PBE gives Mn1 S2 in Pnnm ((001) in-plane biaxial strain of +3%) (remark: doubtful) an average DOS within approximately ±0.2 eV of the Fermi level of 0.289 states/eV per atom.
revPBE gives rhombohedral GeTe ((0001) in-plane biaxial strain of +0.75%) a V/N of 29.8 Å3/atom. As measured, unstrained GeTe (Fm-3m) has a volume of 27.16 Å³/atom (diffraction).
PBE gives Ge1 O8 Si1 Zr2 in Cmmm a crystal density of 5.174 g/cc, an average nearest-neighbor distance ⟨dNN⟩ of 1.892 Å, an a of 6.507 Å, a lattice parameter b of 6.670 Å, a lattice constant c of 6.080 Å and an average distance from the Ge site to its 6 nearest neighbors of 1.966 Å.
PBE predicts that Fe1 La2 O6 Sc1 in R-3 (-1.5% uniaxial strain parallel to [0001]) (remark: doubtful: the run may have ended in a false, metastable or unconverged electronic or spin state) has an a of 5.661 Å, a lattice constant c of 13.21 Å, a crystal density of 6.448 g/cc, an average nearest-neighbor distance ⟨dNN⟩ of 2.054 Å, a shortest La nearest-neighbour distance of 2.428 Å and a longest La bond length in the first coordination shell of 2.428 Å.
MACE-MPA-0 (machine-learned potential) gives Cd3 Hf2 O9 Sn1 in P3m1 a lowest q = 0 optical phonon frequency ν_opt (minus sign if imaginary) of -237.5 cm-1.
PBEsol predicts that Ge2 Sb2 Se1 Te4 in Cm has a formation enthalpy of -0.08 eV per atom.
PBEsol+D3(BJ) predicts that a two-dimensional crystal of In1 S1 (-0.8% in-plane uniaxial strain perpendicular to the shortest lattice vector) has an E_vac − E_VBM of 6.27 eV.
PBE+D3(BJ) gives S1 Se1 Sn1 in P63mc (at the lattice parameters of MoSSe) (remark: doubtful) an average DOS within approximately ±0.2 eV of the Fermi level of 0.525 states/eV per atom.